Calculated properties

crystal; symmetry; case; functional; remark; result; lab value
hydrogenated amorphous silicon carbonitride (SiCN:H) with 39% H (modelled as Si36N22C28H54); -; one H2O molecule, at one cell's lowest site, centred 1.84 Å from the nearest atom of the undisturbed glass, closest contact O to H 1.83 Å, at rest; r2SCAN+rVV10; "the glass is a bond-switching model; for the intact gas, which may also react with the glass"; "harmonic wavenumber of the guest with the glass held still (highest mode) 3810 cm-1; harmonic wavenumber of the guest with the glass held still (2nd highest mode) 3420 cm-1; harmonic wavenumber of the guest with the glass held still (3rd highest mode) 1620 cm-1; harmonic wavenumber of the guest with the glass held still (4th highest mode) 710 cm-1; harmonic wavenumber of the guest with the glass held still (5th highest mode) 430 cm-1; harmonic wavenumber of the guest with the glass held still (6th highest mode) 320 cm-1"; -
non-crystalline InGaZnO4; -; In atom (bonded to 5 O at 2.09 to 2.24 Å), defect-free, quenched sample 2; HSE06 on r2SCAN geometries; "such values missed their lab check, which had only other elements; a learned potential made the glass"; quadrupole coupling C_Q of ¹¹⁵In -199 MHz; -
gaseous [MoCl5]2; -; -; ωB97M-V//PBE0-D3(BJ); a ground state's spin is unsure; ground-state spin multiplicity 3; -
reaction Mo((CH3)3CNH)(NH3)* → Mo((CH3)3CN)(NH3)* + H* on Mo/N-terminated β-Mo2N(001); -; -; optB88-vdW//rev-vdW-DF2; this method puts whole depositions too far uphill; reaction energy (each species adsorbed separately) -0.13 eV; -
the aqueous reaction CH3COOH + Al(OH)2(NHAl(OH)2(H2O))(H2O) → Al(OH)2(OC(O)(CH3))(H2O) + Al(OH)2(NH2)(H2O); -; undissociated molecules at 1 mol/L in pure water, no explicit solvent; DLPNO-CCSD(T)/CBS//B3LYP-D4 plus ωB97M-V/SMD solvation; checked against only a few measurements; Gibbs energy of reaction at 25 °C -45.8 kJ/mol; -
SiF3 on the Si-terminated C49-TiSi2(021) surface (a < c < b); -; -; rev-vdW-DF2; -; "shortest bond from adsorbate Si to surface Si 2.33 Å; longest F-Si bond length within the adsorbate 1.61 Å"; -
a-SiO2 with an OH site density of 4.1 sites/nm²; -; reaction O-H* + SiMe3(NEt2) → O-SiMe3* + HNEt2 (SiMe3(NEt2) = (diethylamino)trimethylsilane), 1.45 nm² cell; ωB97M-V//r2SCAN+rVV10 with a CCSD(T) cluster correction; "r2SCAN+rVV10 missed its lab check on barriers; one patch of a glass that a learned potential made; the reference surface relaxed to a lower form; the slab has a lower form"; "transition-state energy (relative to the separated reactants) -0.67 eV; largest barrier from a minimum on the path itself 0.54 eV"; -
surface reaction cyclo[C(CHCH3)CHCHCHCH](ads) → cyclo[C(CHCH2)CHCHCHCH](ads) + H(ads) on Ru(10-11); -; -; optB88-vdW//rev-vdW-DF2; the same calculation in rev-vdW-DF2 missed its lab check; "activation barrier from the adsorbed reactant 0.41 eV; energy of the transition state relative to the gas-phase reactant -3.32 eV"; -
conversion of adsorbed RhCl3 and adsorbed boron into adsorbed RhCl2 and adsorbed BCl on Rh(111); -; -; optB88-vdW//rev-vdW-DF2; this method puts whole depositions too far uphill; reaction energy (each species adsorbed separately) -0.56 eV; -
reactant complex of the gas-phase reaction Ru(EtCp)(dmpd) + Si(OH)4 → Ru(OSi(OH)3)(EtCp) + Hdmpd; -; "singlet; second reactant: a molecular model of a silanol, in a model with no Si-H; surface modeled: silica; Hdmpd: 2,4-dimethyl-1,3-pentadiene, dmpd: 2,4-dimethylpentadienyl"; PBE0-D3(BJ)//ωB97X-D3(BJ); not checked against measurements; enthalpy at 298 K relative to the separated reactants -38.1 kJ/mol; -
zinc blende Al0.67Sc0.33N with P on 8.33% of the anion sites; -; stress-free, one quasi-random Al32Sc16P4N44 cell; r2SCAN+rVV10; -; volume per cation site 24.52 Å³; -
bare Mo(110) slab; -; "reaction MoCl5 → MoCl4* + Cl* at a full inhibitor layer of trimethoxy(propyl)silane (bound by Si(nPr)(OMe)3 → SiC5H13O2* + CH2O* + ½ H2; 2.0 per nm²), less one molecule per cell,, 1.54 nm² cell"; r2SCAN+rVV10; not checked against measurements; "transition-state energy (relative to the separated reactants) -6.91 eV; activation barrier (from the adsorbed state) 0.36 eV; reaction energy (from the separated reactants to the adsorbed products) -7.22 eV"; -
gaseous SiHCl2; -; name: dichlorosilyl radical; ωB97M-V without VV10//ωB97X-D3(BJ); not checked against measurements; mean static electronic polarizability 8.53 Å³; -
interstitial N at the coincidence interface of Al3Sc(111) with two sheets of graphene; -; most stable interstitial site, one solute atom per 0.87 nm², matched at 3:16 surface cells, rotated by 30°, graphene strained by 1.8% and 1.8%; r2SCAN+rVV10; "not checked against measurements; an idealized interface, with no sites tried inside the graphene"; segregation energy from an interstitial site in bulk Al3Sc (negative if bound) -0.61 eV; -
clean TiN(100) surface; -; "bis(ethylbenzene)molybdenum adsorbed on a full inhibitor layer of butylphosphonic acid (bound by BuPO3H2 → PC4H10O3* + ½ H2; 5.6 per nm²), less one molecule per cell,, 1.78 nm² cell"; optB88-vdW//r2SCAN+rVV10; "not checked against measurements; its electronic state is in doubt"; molecular adsorption energy (negative if bound) -0.78 eV; -
wurtzite GaN; P63mc; interstitial Co, charge +1, spin 1, about C3v symmetry, nucleus: N with 4 Ga at 1.96 to 2.00 Å, 2.41 Å from the atom with the most spin, mean of 3 alike; DD-PBE0 on HSE06 geometries; -; "isotropic ¹⁴N hyperfine coupling a 9.35 MHz; axial ¹⁴N hyperfine coupling b (A∥ = a + 2b) 1.20 MHz; quadrupole coupling eQVzz/h of ¹⁴N -0.44 MHz; net spin on the atom (in its Voronoi cell) 0.035 electrons"; -
hydroxylated m-HfO2(-111) slab with 2.3 singly coordinated and 2.3 bridge-bonded OH groups per nm² of surface; -; "N atom (bonded to H, C and N; donating an H bond to O) of intact adsorbed 1,2,4-triazole, coverage 0.76 per nm²"; r2SCAN ΔSCF on r2SCAN+rVV10 geometries; its lab check passed, but had no case like this; core-level N 1s binding energy (from the vacuum level of the adsorbate-free surface, calibrated to one measured line) 406.54 eV; -
gas-phase electron-impact dissociative ionization TiH3(SH) + e⁻ → H⁺ + TiH2(SH) + 2e⁻; -; -; PBE0-D3(BJ)//ωB97X-D3(BJ); not checked against measurements; thermochemical threshold energy at 0 K 15.82 eV; -
MnP-type IrSi; -; -; r2SCAN+rVV10//rev-vdW-DF2; has imaginary modes; formation energy -0.7 eV per atom; formation enthalpy = -127.6 kJ/mol (powder, high-temperature mixing calorimetry)
dimerized Ge(100) slab (2×1 reconstruction, one terminal H per dimer atom); -; "band of the antisymmetric N-C stretch of CH3 bonded to N (mixed with the skeletal bend at Ge bonded to three Ge and N; rock of CH3 bonded to N; one mode per cell) at the reacting site after the step Ge-H* + SiMe3(NMe2) → Ge-NMe2* + SiHMe3, 1.3 nm² cell"; DFT (PBEsol); the product may have lower forms; mean length of the stretching bonds 1.447 Å; -
substrate-free ZrO2 film 5 cation layers thick, cut parallel to the (101) plane of the tetragonal P42/nmc crystal; -; indexed on a 3.6 × 3.6 × 5.2 Å cell, with 4 × (O replaced by NH) on each face per 45 Å² cell; r2SCAN+rVV10; not checked against measurements; "mean bond length in cation layer 1 (counted from the surface, mean of both faces) 2.183 Å; mean bond length in cation layer 2 (counted from the surface, mean of both faces) 2.167 Å; mean bond length in cation layer 3 (counted from the surface, mean of both faces) 2.166 Å"; -
Ca–Cr pair (neutral atoms, isolated); -; lowest electronic state found, relative to the separate atoms; scalar-relativistic LDA; not checked against measurements; "interaction energy (1.8 Å apart) 1.282 eV; interaction energy (2 Å apart) 0.433 eV; interaction energy (2.2 Å apart) 0.081 eV; interaction energy (2.4 Å apart) -0.480 eV; interaction energy (2.6 Å apart) -0.826 eV"; -
gas-phase ligand-exchange TS for HfCl4 + Si2H6 → HfHCl3 + SiH3SiH2Cl; -; singlet path; ωB97X-D3(BJ); -; "magnitude of the imaginary frequency 192 cm-1; Hf-Si distance (additional bond between the two reactants) 3.18 Å; Hf-Si Mayer bond order (additional bond between the two reactants) 0.18; Hf-H distance (additional bond between the two reactants) 2.33 Å; Hf-H Mayer bond order (additional bond between the two reactants) 0.15; total Hirshfeld charge on the first reactant's atoms -0.06 e"; -
a-TiO2 with an OH site density of 4.1 sites/nm²; -; "reaction C3H9Si* + H2O → C3H10OSi + H* at a full inhibitor layer of (dimethylamino)trimethylsilane (bound by SiMe3(NMe2) + H* → SiC3H9* + C2H7N; 3.4 per nm²), 1.46 nm² cell"; r2SCAN+rVV10; one patch of a glass that a learned potential made; "Si-O distance at the transition state (a bond that the reaction forms) 1.98 Å; H-O distance at the transition state (a bond that the reaction forms) 2.28 Å; O-H distance at the transition state (a bond that the reaction breaks) 0.98 Å; Si-O distance at the transition state (a bond that the reaction breaks) 1.89 Å; lower bound on the transition state's imaginary frequency 62 cm-1"; -
gas-phase dissociation LaCl2(NHMe) → LaCl(NHMe) + Cl; -; -; B2GP-PLYP-D3(BJ)//ωB97X-D3(BJ); not checked against measurements; bond dissociation energy at 0 K 5.36 eV; -
reaction Ru(C6H6)(chd)(g) + SiCl4(g) + H2(g) → RuSi(s) + 2 C6H6(g) + 4 HCl(g); -; chd: 1,3-cyclohexadiene; ωB97M(2) with measured sublimation enthalpies and rev-vdW-DF2's formation energy of the solid; the same calculation in ωB97M-V missed its lab check; reaction enthalpy at 298 K 1.27 eV; -
polar orthorhombic (Pca21) ZrO2 with Ge on 3.12% of the cation sites and uncompensated vacancies on 3.12% of the O sites; -; stress-free, one quasi-random Zr31GeO62 cell, single domain, axis 1 the long one and 3 along the polarization as counted from fluorite; r2SCAN+rVV10; -; "clamped-ion piezoelectric constant e33 0.65 C/m²; internal-strain part of the piezoelectric constant e33 -2.31 C/m²; clamped-ion elastic constant C33 406 GPa"; -
wurtzite GaN alloyed with In at 16.7% of the cation sites; -; (0001) film at 0% biaxial strain, one quasi-random Ga40In8N48 cell; DFT (LDA); the same calculation in r2SCAN+rVV10 missed its lab check; "optical permittivity perpendicular to c 6.05; optical permittivity along c 6.24"; -
gas-phase reaction SiH3CH3 → CH4 + SiH2; -; -; PBE0-D3(BJ); not checked against measurements; "reaction enthalpy at 298 K 233.9 kJ/mol; reaction entropy at 298 K and 1 bar 138 J/(mol K)"; -
cleavage of chlorine from surface-bound SiCl3N(CH3)2, with SiCl2N(CH3)2 and Cl both staying adsorbed, on NiSi2(111) terminated by silicon; -; -; RPBE//rev-vdW-DF2; -; energy of the transition state relative to the gas-phase reactant 1.61 eV; -
Sr + Sr system (two neutral atoms in free space); -; lowest electronic state found, relative to the separate atoms; scalar-relativistic Hartree-Fock; not checked against measurements; "interaction energy (0.7 Å apart) 730.6 eV; interaction energy (0.8 Å apart) 467.9 eV; interaction energy (0.9 Å apart) 313.0 eV; interaction energy (1 Å apart) 214.4 eV; interaction energy (1.1 Å apart) 149.7 eV; interaction energy (1.2 Å apart) 105.7 eV"; -
4H-SiC; P63mc; Pd on Si's site, 4H polytype, hexagonal (h) Si site, charge -1, 3 unpaired electrons, no free-carrier scattering, 1e20 defects/cm³, averaged over directions; HSE06 (partly with r2SCAN force constants) + T-matrix and Boltzmann transport; "the same calculation in r2SCAN missed its lab check on dopants that give free carriers; the defect's scattering is probably a little low; leaves out scattering by the defect's spin or reorientation; from a small supercell, whose images affect the defect strongly"; "lattice thermal conductivity at 300 K (free paths limited by boundaries to 20 nm) 25.6 W/(m K); lattice thermal conductivity at 300 K (free paths limited by boundaries to 100 nm) 54.5 W/(m K); lattice thermal conductivity at 300 K (free paths limited by boundaries to 1000 nm) 88.6 W/(m K)"; -